DFT results

According to DFT (r2SCAN), CaVO₂ [I4₁/amd] has a largest atomic moment of 2.15 μB, a magnetisation of 0.00 T and a lead of parallel spins over the best other order of -146 meV per magnetic atom.
At the r2SCAN+rVV10 level, Sc₄Rh [I4/m] shows a largest atomic moment of 0.15 μB, a magnetisation of 0.00 T, a size of the spin polarisation at Fermi level of 0.00 % and a lead of parallel spins over the best other order of -15 meV per magnetic atom.
At the r2SCAN+U level, Sr₂MnO₄ [I4/mmm] shows a largest atomic moment of 2.55 μB, a magnetisation of 0.00 T and a lead of parallel spins over the best other order of -57 meV per magnetic atom. Experiment gives Sr2MnO4 (I4/mmm) an ordered moment of 2.42 μB (K2NiF4 type, for Mn, along c, neutron diffraction).
According to r2SCAN+U, LiMn₁₆O₃₂ [Pm] (remark: the magnetic order is undecided) has a largest atomic moment of 3.23 μB, a magnetisation of 0.02 T and a lead of parallel spins over the best other order of -8 meV per magnetic atom.
At the DFT (r2SCAN) level, Mn₃Fe₅ [Cmmm] shows a largest atomic moment of 3.41 μB, a magnetisation of 1.87 T, a size of the spin polarisation at Fermi level of 55 % and a lead of parallel spins over the best other order of -79 meV per magnetic atom.
At the DFT (r2SCAN) level, CeCoZn2 [Cmcm] (remark: the magnetic order is undecided) shows a largest atomic moment of 0.31 μB, a magnetisation of 0.00 T, a size of the spin polarisation at Fermi level of 9 % and a lead of parallel spins over the best other order of 0.0 meV per magnetic atom.
According to DFT (r2SCAN), Ca₂PtN₂ [I4/mmm] has a largest atomic moment of 0.51 μB, a magnetisation of 0.00 T and a lead of parallel spins over the best other order of -120 meV per magnetic atom.
According to DFT (r2SCAN), Ba₂IrO₄ [I4/mmm] (remark: the magnetic order is undecided) has a largest atomic moment of 0.40 μB, a magnetisation of 0.09 T, a size of the spin polarisation at Fermi level of 33 % and a lead of parallel spins over the best other order of 0.0 meV per magnetic atom. Experiment gives it an ordered moment of 0.34 μB (for Ir, muon spin rotation).
According to DFT (r2SCAN), BaCuO2 [Cmcm] has a largest atomic moment of 0.47 μB, a magnetisation of 0.00 T and a lead of parallel spins over the best other order of -72 meV per magnetic atom.
At the DFT (r2SCAN) level, MnSnSb [Fmmm] shows a largest atomic moment of 3.78 μB, a magnetisation of 0.00 T, a size of the spin polarisation at Fermi level of 0.00 % and a lead of parallel spins over the best other order of -45 meV per magnetic atom.
According to DFT (r2SCAN), HoFe₂Al [R3̄m] (remark: 4f moments left out) has a largest atomic moment of 2.44 μB, a magnetisation of 0.00 T, a size of the spin polarisation at Fermi level of 0.00 % and a lead of parallel spins over the best other order of -32 meV per magnetic atom.
At the DFT (r2SCAN) level, GdPt₂O₄ [I4₁/a] (remark: the magnetic order is undecided) shows a largest atomic moment of 6.88 μB, a magnetisation of 0.00 T, a size of the spin polarisation at Fermi level of 0.00 % and a lead of parallel spins over the best other order of 0.0 meV per magnetic atom.